Simulation summary

DFT (PBEsol) predicts that SrPdH6 [R-3m] has a calculated minimum direct band gap of 2.296 eV.

DFT (PBEsol) predicts that ordered Mg₀.₇₅Hg₀.₂₅Te [P4̄3m] (-1.5% uniaxial strain along [001]) has a calculated minimum direct band gap of 1.132 eV.

r2SCAN meta-GGA predicts that AgI₄Rb₂Tl [P2/m] (on the lattice of Rb2KTlI4) has a calculated minimum direct band gap of 3.276 eV.

DFT-LDA gives ordered CdS₀.₅Te₀.₅ [Pmn2₁] (at 0.5 GPa) a calculated minimum direct band gap of 0.318 eV.

r2SCAN meta-GGA gives AsCu₂PPt₂S₄ [Cm] (at 12 GPa) (remark: doubtful: the gap is so narrow that the bands may be crossed or inverted) a calculated minimum direct band gap of 0.866 eV.

HSE06 hybrid DFT predicts that BeCu2SiTe4 [I-4] has a calculated minimum direct band gap of 1.682 eV.

DD-RSH-CAM predicts that BeS₂Zn [R3m] (-0.8% biaxial strain in the (0001) plane) has a calculated minimum direct band gap of 5.066 eV.

In the lab, GaN (P63mc) shows a band gap of 3.45 eV (wurtzite, 298 K). DD-r2SCANH gives wurtzite gallium mononitride [P6₃mc] a calculated minimum direct band gap of 3.703 eV.

HSE06 hybrid DFT predicts that Pb₇Se₂Te₅ [C2/m] has a calculated minimum direct band gap of 0.983 eV.

HSE06 hybrid DFT gives Cd₃Se₂Te [C2] (on the lattice of Hg3Se2Te) a calculated minimum direct band gap of 0.711 eV.

r2SCAN meta-GGA predicts that AsB₄N₂P [R3m] (-0.5% uniaxial strain along [0001]) has a calculated minimum direct band gap of 0.887 eV.

HISS+SOC predicts that Na2ThSb2 [P-3m1] has a calculated minimum direct band gap of 1.610 eV.

r2SCAN meta-GGA predicts that AlCl₂F₄Tl [C2/m] (on the lattice of TlGaCl2F4) has a calculated minimum direct band gap of 2.126 eV.

evGW0@r2SCAN predicts that In2Al3P4Sb [Cm] has a calculated minimum direct band gap of 2.204 eV.

GLLB-SC predicts that elemental sulfur [P3₂21] (-0.75% uniaxial strain along [0001]) has a calculated minimum direct band gap of 4.013 eV.

HSE06 hybrid DFT predicts that Cd2SnSiP4 [I-4] has a calculated minimum direct band gap of 1.968 eV.

B1WC predicts that Cd5SSe3Te [R3m] has a calculated minimum direct band gap of 0.765 eV.

evGW0@PBEsol gives BaMg2O3 [Immm] a calculated minimum direct band gap of 5.412 eV.

Experimentally, unstrained InP (zincblende, F-43m) has a band gap of 1.34 eV (300 K, direct). DFT (PBEsol) gives cubic indium monophosphide [F4̄3m] (+3.6% shear strain between [110] and [001]) a calculated minimum direct band gap of 0.425 eV.

WC gives Zn3HgS2Se2 [R3m] a calculated minimum direct band gap of 0.561 eV.

Experimentally, BaAl2O4 (P63) has an optical gap of 6.5 eV (roughly, at 10 K, by ultraviolet excitation spectroscopy, on a powder). HSE06 hybrid DFT predicts that barium aluminum oxide [C2] (-3.6% uniaxial strain along [001], other dimensions held) has a calculated minimum direct band gap of 6.245 eV.

HISS gives FeGeRuTi [F4̄3m] (+1.5% uniaxial strain along [001]) a calculated minimum direct band gap of 2.003 eV, a strain energy per atom of 3.184 meV/atom and a uniaxial tensile stress (negative in compression) of 5.315 GPa.

GW (G₀W₀@PBEsol) gives Ag2HfI6 [R-3] a calculated minimum direct band gap of 2.642 eV.

DFT (PBEsol) predicts that AlBN₂ [Pmc2₁] (+1% biaxial strain in the (001) plane) has a calculated minimum direct band gap of 4.420 eV.